Calculated properties

compound & symmetry & case & expt. & method & remark & result \\
\hline
beta-Mn2V2O7 & - & under uniaxial strain of +2.4% in the [010] direction, other dimensions fixed & - & vdW-DF & - & total magnetic moment per atom 0.91 μ_B/atom \\
HfZr2SiO8 & Cm, #8 & lattice parameters set to HfZr2TiO8 values & - & SCAN & doubtful & harmonic mean of the directional hole effective masses 7.993 m_0 \\
Ba3HfZr2O9 & P4/mmm, #123 & - & - & SevenNet-l3i5 (machine-learned potential) & - & lowest q = 0 optical phonon frequency ν_opt (minus sign if imaginary) 62.79 1/cm \\
RhPt2 & Immm, #71 & - & - & DFT-PBE & - & density of states within about 0.2 eV of the Fermi energy 1.987 states/eV per atom; mean Fermi speed 3.429 10⁵ m/s \\
TaReS3Se & P3m1, #156 & - & - & PBE+D3(BJ) & - & density of states within about 0.2 eV of the Fermi energy 0.702 states/eV per atom; spin polarization ratio near the Fermi energy 11.48 %; maximum site-projected spin moment 0.161 μB \\
WS2 & P63/mmc, #194 & (0001) in-plane biaxial strain of +3.6%, no out-of-plane cell relaxation & unstrained WS2 (P63/mmc): band gap = 1.4 eV (indirect, bulk) & DFT (LDA) & - & calculated band gap 0.55 eV \\
ScSbTe3 & - & free-standing 2D crystal & - & DFT-PBEsol & - & calculated band gap 1.01 eV \\
CoPtNi2 & P4mm, #99 & - & - & DFT-PBEsol & - & density of states within about 0.2 eV of the Fermi energy 1.324 states/eV per atom; mean Fermi speed 2.748 10⁵ m/s; spin polarization ratio near the Fermi energy -69.32 %; maximum site-projected spin moment 1.862 μB \\
portlandite (CaH2O2) & - & (0001) in-plane biaxial strain of +1.5%, no out-of-plane cell relaxation & unstrained CaH2O2 (portlandite, P-3m1): highest zone-centre phonon = 3637 cm⁻¹ (powder, FTIR) & PBE+D3(BJ) & without LO-TO splitting & ω_max(Γ) 3717 1/cm \\
Ga2Al2PSb3 & R3m, #160 & - & - & DFT-PBE & - & density of states within about 0.2 eV of the Fermi energy 0.041 states/eV per atom \\
Cr2VWMn4 & R-3m & - & - & DFT-PBEsol & - & ΔE_f -0.02 eV atom⁻¹ \\
CuAlTe2 & - & free-standing 2D crystal, uniaxial strain ε_yy = +3%, y in-plane and ⊥ shortest lattice vector & - & HSEsol & - & calculated band gap 1.67 eV \\